First-principles data

| Formula | Space group | Case | Method | Bulk modulus K [GPa] | measured |
|---|---|---|---|---|---|
| Au7 In2 Pd2 | Immm | - | MACE-MPA-0 (machine-learned potential) | 109 | - |
| beryllia | Fm-3m | - | PBEsol | 254 | BeO (P63mc): bulk modulus 220.1 GPa (adiabatic) |
| hcp copper | - | - | optB88-vdW | 152 | Cu (fcc, Fm-3m): bulk modulus 137 GPa (298 K) |
| Ag1 Pd1 Sn1 | F-43m | fixed AgAuSn cell | PET-OMat-S (machine-learned potential) | 57 | - |
| vanadium mononitride | I4_1md | - | optB86b-vdW | 349 | VN (Fm-3m): bulk modulus 268 GPa (single crystal, film, Voigt-Reuss-Hill average of measured single-crystal elastic constants) |
| Au6 B1 Bi2 | Fm-3m | fixed Pd6BBi2 cell | PBEsol | 268 | - |
| Al1 Na1 Se2 | P-3m1 | - | r2SCAN | 53 | - |
| ZrTi3Te8 | R-3m | - | HSE06+D3(BJ) | 37 | - |
| Cu2 Ge1 Hg1 S2 Se1 Te1 | Cm | - | r2SCAN | 63 | - |
| Fe2 Ir5 Ni2 Si1 | P4/mmm | - | PET-OMat-S (machine-learned potential) | 212 | - |
| HgZnSSe | P2/m | - | PET-OMat-S (machine-learned potential) | 63 | - |
| Co3 Fe2 Ni1 Pt2 | Amm2 | - | PET-OMat-S (machine-learned potential) | 192 | - |